monoclinic HfTa$_{2}$Nb$_{3}$N$_{6}$ (Pm)
functional: r²SCAN
density of states within about 0.4 eV of the Fermi level: 0.268 states/eV per atom

scotlandite (lead sulfite), (010) face, 5.3 Å film
functional: RPBE
remark: doubtful: it includes the strain energy of another functional's geometry
surface energy: 0.25 J/m2

monoclinic In$_{2}$GaAlN$_{4}$ (Pm), neutral missing N atom (v$_{N}$) (next to 1 Al), 32-atom cell
functional: GGA-PBE
remark: doubtful
net spin moment of the cell: 0.402 μB
largest spin moment on one atom: 0.045 μB

monoclinic Ge$_{2}$Sb$_{4}$SeTe$_{7}$ (Cm)
functional: HSE06
remark: doubtful: the step to a band edge, which was taken from another method's bands, may not hold here
calculated band gap: 0.42 eV

α-quartz SiO2 (P3221), (0001) surface, 7.3 Å film
functional: PBE+D3
ionization energy: 8.46 eV
experiment: SiO2 (amorphous): ionisation energy 9.4 eV

PdNiGeSi (Pmc21)
functional: PET-OMat-S (machine-learned potential)
formation energy: -0.40 eV/atom

orthorhombic PtNi$_{2}$ (Immm), (001) face, 15.5 Å film
functional: GGA-PBEsol
mean distance to the nearest neighbour: 2.507 Å
distance between the film's outermost nuclei: 13.92 Å
shortest distance between two atoms: 2.482 Å

cubic Ta$_{2}$MoCo (Fm$\bar{3}$m), (110) face, 8.8 Å film
functional: GGA-PBEsol
mean distance to the nearest neighbour: 2.604 Å
distance between the film's outermost nuclei: 6.520 Å
shortest distance between two atoms: 2.518 Å

orthorhombic ZrGeSi (F222)
functional: GGA-PBE
density of states within about 0.4 eV of the Fermi level: 0.334 states/eV per atom

rhombohedral SnCSi$_{6}$ (R3m)
functional: GFN1-xTB (tight binding)
volume: 19.8 Å³/atom

monoclinic TaAs$_{2}$ (tantalum diarsenide) (C2/m), (001) face, 6.7 Å film
functional: GGA-PBEsol
mean distance to the nearest neighbour: 2.546 Å
distance between the film's outermost nuclei: 5.138 Å
shortest distance between two atoms: 2.458 Å

monoclinic HfZr$_{2}$Ti$_{3}$N$_{6}$ (C2/m), (100) face, 4.7 Å film
functional: GGA-PBEsol
mean distance to the nearest neighbour: 2.054 Å
distance between the film's outermost nuclei: 3.203 Å
shortest distance between two atoms: 1.979 Å

monoclinic MoTe$_{2}$ (molybdenum ditelluride) (P2$_{1}$/m), isolated sheet, 1 layer
functional: r2SCAN+D3(BJ)
mean distance to the nearest neighbour: 2.732 Å
height between the outermost atoms: 4.104 Å
lattice constant a: 3.457 Å
lattice constant b: 6.328 Å

WS$_{2}$ (tungsten disulfide), isolated sheet
functional: HSE03
electron affinity: 3.87 eV

monoclinic In$_{3}$Al$_{3}$Sb$_{4}$As$_{2}$ (Cm)
functional: GGA-PBE
volume: 31.0 Å³/atom

rhombohedral BaSr$_{4}$ (R$\bar{3}$m), neutral missing Sr atom (v$_{Sr}$) (next to 3 Ba and 9 Sr), 35-atom cell
functional: GGA-PBEsol
mean outward shift of the defect site's first shell of neighbours: -0.024 Å
largest shift of a host atom: 0.052 Å

AlBN$_{2}$, isolated sheet
functional: HSE06@PBE
electron affinity: 1.69 eV

rhombohedral Ti$_{3}$HfCN$_{3}$ (R3m), under +4.5% of biaxial strain in the (0001) plane
functional: optB86b-vdW
density of states within about 0.4 eV of the Fermi level: 0.380 states/eV per atom

post-perovskite magnesium metagermanate
functional: HSE06@PBE
calculated widest gap near the Fermi level: 4.522 eV
calculated gap between filled and empty levels: 4.522 eV
experiment: MgGeO3 (Pbca): optical gap 5.68 eV (polycrystal, 295 K, diffuse reflectance)

Hf3TiC4 (Cmmm), Zr substituting for Ti, 1 in 4
functional: GGA-PBEsol
lattice constant a: 6.449 Å
lattice constant b: 9.123 Å
lattice constant c: 3.228 Å
mean distance from the doped site to its 6 nearest neighbours: 2.298 Å
change in volume per atom: 1.474 %

orthorhombic WNiSi (Amm2)
functional: GGA-PBE
density of states within about 0.4 eV of the Fermi level: 0.592 states/eV per atom

marcasite-type osmium diphosphide
functional: PET-OMat-S (machine-learned potential)
shear modulus (Hill average): 128.3 GPa
Young's modulus (Hill average): 318.4 GPa
Poisson's ratio (Hill average): 0.241
longitudinal speed of sound in a polycrystal: 6.349 km/s
transverse speed of sound in a polycrystal: 3.707 km/s
elastic Debye temperature: 496.8 K

tetragonal Na$_{4}$SSe (P4/mmm)
functional: AM05
volume: 25.1 Å³/atom

tetragonal LuNi$_{2}$B$_{2}$C (lutetium nickel borocarbide) (I4/mmm)
functional: GGA-PBE
remark: doubtful: the average over energy may be far from the value at the Fermi level itself, and can even change the other way
density of states within about 0.4 eV of the Fermi level: 0.407 states/eV per atom